First-principles data

DFT (PBEsol) predicts that cubic perovskite GeTiO₃ (remark: without LO-TO splitting) has a highest Γ-point phonon frequency of 579 cm⁻¹.
DFT (r2SCAN) gives Li₂NiTi₃O₈ [R3] a largest local magnetic moment (spin contribution) of 1.680 Bohr magnetons.
DFT (PBEsol) gives ordered Ba₂AsCl₀.₂Br₀.₈ [R-3m] a mean atomic volume of 37 Å³/atom.
DFT (r2SCAN) gives Ca₃CoNiO₆ [R-3c] a net magnetic moment μ of 0.3 μB/atom.
DFT (LDA) predicts that AuCd₃ [Pm-3m] has a computed energy band gap of 0.0 eV.
DFT (LDA) predicts that Mn₂Ag₄GaSi [R-3m] (remark: doubtful: it includes the strain energy of another functional's geometry) has a formation energy from the elements of 0.3 eV atom⁻¹.
DFT (PBEsol) gives aluminium fluoride (AlF₃) [Pm-3m] (-3% biaxial strain in the (001) plane) a theoretical density of 3.083 g/cm^3, a mean nearest-neighbour (NN) spacing of 1.776 Å, a minimum distance from F to its nearest neighbors of 1.759 Å, a maximum first-shell F–neighbour separation r_max of 1.827 Å and a strain along the (001) plane normal of 0.780 %. When unstrained AlF3 (R-3c) is measured, the density is 3.07 g/cm³ (288 to 298 K).
hybrid DFT (HSE06) gives β-manganese dioxide (-1.5% biaxial strain in the (001) plane, other dimensions held) a largest local magnetic moment (spin contribution) of 2.485 Bohr magnetons. Experimentally, unstrained MnO2 (rutile, P42/mnm) has an ordered moment of 2.34 μB (for Mn, neutron scattering).